[r2SCAN meta-GGA] Cr9C7N2(031) (Amm2), no spin: surface energy γ = 3.72 J/m^2
[r2SCAN meta-GGA] lanthanum bismuth sulfide (LaBiS) (P4/nmm): ρ_calc = 7.47 g/cm^3, energy above the convex hull of competing phases = -15 meV per atom, E_coh = 4.76 eV per atom, N(EF) = 0.07 per eV per atom
[r²SCAN+U] tungsten molybdenum oxide (WMoO6) (P-1) (remark: without LO-TO splitting): highest phonon wavenumber at q = 0 (without LO–TO splitting) = 1047 1/cm
[r²SCAN+rVV10] Zn5Te4Se(11-20) (P3m1): ionization energy = 5.53 eV
[r²SCAN+U] V3Mn2Pb2NaO12 (I4_1/acd), temperature: 300: four-phonon scattering fraction for heat-carrying modes at 300 K from the Boltzmann transport equation with r2SCAN+U = 19.8 %, mean free path at which the normalized cumulative κph reaches 0.5 at 300 K in r²SCAN+U BTE calculations = 1.7 nm
[r2SCAN meta-GGA] gallium molybdenum nitride (Ga2MoN4) (R-3): ρ_calc = 5.06 g/cm^3, energy above the convex hull of competing phases = 157 meV per atom, E_coh = 4.76 eV per atom
[r²SCAN+rVV10] Li15Mg9Pd11AgSn12 (P3m1): heat of formation = -0.58 eV per atom
[vdW-DF-cx] SbSe (P-3m1): ρ_calc = 6.13 g/cm^3, energy above the convex hull of competing phases = 3 meV per atom, N(EF) = 0.04 per eV per atom
[r2SCAN meta-GGA] tantalum tungsten boride (Ta5W4B2) (Cmmm), (170) surface: surface energy γ = 3.47 J/m^2
[r²SCAN+rVV10] rubidium tin iodide (Rb6SnI8) (R-3): shear modulus of elasticity = 5 GPa, Young's modulus E = 13 GPa
[AMSET without the carriers' screening of phonons (r²SCAN's bands fitted to HSE06's, with spin-orbit coupling)] LiZrPdIn (F-43m), temperature: 600, bands: hse06, carriers: holes, doping: 19: hole mobility at 600 K (AMSET) = 46 cm²/Vs, AMSET hole mobility along the second-best axis at 600 K = 46 cm²/Vs, POP share of the total hole scattering rate at 600 K (pure crystal) = 93 %, hole POP scattering rate at 600 K (undoped crystal) = 48.8 per ps, μh (p = 10¹⁹ cm⁻³, 600 K, AMSET) = 40 cm²/Vs, AMSET electrical conductivity at 600 K for a hole concentration of 10¹⁹ cm⁻³ = 64 S/cm
[rev-vdW-DF2] sodium nitride (Na2N) (Imm2): average volume per atom = 24.6 Å³/atom
[Boltzmann equation in the hybrid HSE06] GaMg2AsN4 (I-4), temperature: 300: average lattice thermal conductivity at 300 K from the Boltzmann transport equation (HSE06) = 56.46 W m⁻¹ K⁻¹, lowest principal lattice thermal conductivity κ_lat at T = 300 K with the HSE06 hybrid functional = 54.7 W m⁻¹ K⁻¹, κL,max/κL,min at 300 K (HSE06, BTE) = 1.10, average phonon linewidth as a percentage of frequency at 300 K from a BTE calculation at the HSE06 level = 0.43 %, relative coherence contribution to the lattice thermal conductivity at 300 K (BTE, HSE06) = 0.20 %
[r2SCAN meta-GGA] ScAl3 (scandium trialuminide) (R-3m): heat of formation = -0.47 eV per atom; vs observed: ScAl3 (L12 ordered cubic, Pm-3m): formation enthalpy = -174 kJ/mol (300 K)
[r²SCAN+U] copper magnesium oxide (CuMg5O6) (C2/m): heat of formation = -2.66 eV per atom
[r²SCAN+rVV10] Ga2PSe (P-3m1): average volume per atom = 22.4 Å³/atom
[AMSET without the carriers' screening of phonons (r²SCAN's bands fitted to HSE06's, with spin-orbit coupling)] kesterite-type ZnCu2SiTe4, temperature: 600, bands: hse06, carriers: holes, doping: 19: hole mobility at 600 K (AMSET) = 106 cm²/Vs, AMSET hole mobility along the second-best axis at 600 K = 100 cm²/Vs, POP share of the total hole scattering rate at 600 K (pure crystal) = 90 %, hole POP scattering rate at 600 K (undoped crystal) = 30.5 per ps, μh (p = 10¹⁹ cm⁻³, 600 K, AMSET) = 72 cm²/Vs, AMSET electrical conductivity at 600 K for a hole concentration of 10¹⁹ cm⁻³ = 116 S/cm
[a photodiode's simulation (drift-diffusion, with HSE06's gap and AMSET on r²SCAN's bands)] lithium barium yttrium selenide (LiBaYSe3) (Cmcm): photodetector bandwidth = 1.77 GHz, product of 3 dB bandwidth and QE = 1.77 GHz, saturation photocurrent density = 155.6 A/cm², quantum efficiency η at λ = 355 nm = 100 %
[r2SCAN meta-GGA] beryllium aluminum rhodium selenide (BeAlRhSe4) (Imma), (001) surface (remark: may be polar): surface energy γ = 0.68 J/m^2
[r²SCAN+rVV10] gallium aluminum phosphide (GaAl4P5) (R3m): energy above the convex hull of competing phases = 1 meV per atom, E_coh = 4.26 eV per atom
[r2SCAN meta-GGA] titanium tin oxide (Ti3Sn7O20) (Cmmm): BTE-calculated LTC along the a axis at 300 K using r2SCAN = 15.48 W m⁻¹ K⁻¹, component of the lattice thermal conductivity tensor along b at 300 K (DFT-r2SCAN, BTE) = 14.59 W m⁻¹ K⁻¹, c-axis lattice thermal conductivity at 300 K from the Boltzmann transport equation with r2SCAN = 18.67 W m⁻¹ K⁻¹, r2SCAN BTE mean free path Λ50 at 50% thermal conductivity accumulation at 300 K = 58.1 nm, lattice contribution to the thermal conductivity at 300 K (directional average, single isotope per element, r2SCAN + BTE) = 16.61 W m⁻¹ K⁻¹, four-phonon contribution to the total scattering rate of heat-carrying phonons at 300 K (BTE, r2SCAN) = 4.0 %
[r²SCAN+rVV10] CdCuBS3(110) (Cc) (remark: may be polar): surface energy γ = 0.67 J/m^2
[G0W0@r²SCAN, with spin-orbit coupling where it matters, at 300 K] palladium hafnium sulfide (Pd2HfS6) (P-3m1), start: r²SCAN, carriers: electrons: G0W0 electron density-of-states effective mass = 3.09 m0
[r²SCAN+rVV10] CdCu2SiSeS3(001) (Cm): surface energy γ = 0.51 J/m^2
[HSEsol] InAsTe2 (R-3m): ρ_calc = 6.68 g/cm^3, energy above the convex hull of competing phases = 179 meV per atom
[phonons at Γ and the response to a field (r²SCAN+rVV10)] CuAuAl2Te4 (I-4), temperature: 300, bands: hse06, carriers: electrons, doping: 19: total (electronic + ionic) dielectric constant passed to AMSET = 11.3, effective polar phonon frequency in energy units = 24 meV
[r2SCAN meta-GGA] intermetallic Co3Ir(0001) (P6_3/mmc): work function Φ = 5.06 eV
[r2SCAN meta-GGA] intermetallic Hf2Nb5Tc (Pmm2): compression modulus = 164 GPa
[PBE0] cadmium zinc oxide (Cd5Zn22O27) (Imm2): computed E_gap = 2.48 eV
[r²SCAN+U] CuFeO2 (I-42d): heat of formation = -1.14 eV per atom; vs observed: CuFeO2 (R-3m): formation enthalpy = -127.3 kcal/mol (single crystal, 298 K)
[r2SCAN meta-GGA] rocksalt platinum monocarbide: ρ_calc = 15.63 g/cm^3, energy above the convex hull of competing phases = 1452 meV per atom, E_coh = 5.18 eV per atom, N(EF) = 0.48 per eV per atom
[r2SCAN meta-GGA] ScV2MoC3H (R3m): ρ_calc = 5.85 g/cm^3, energy above the convex hull of competing phases = 114 meV per atom, E_coh = 5.99 eV per atom, N(EF) = 0.55 per eV per atom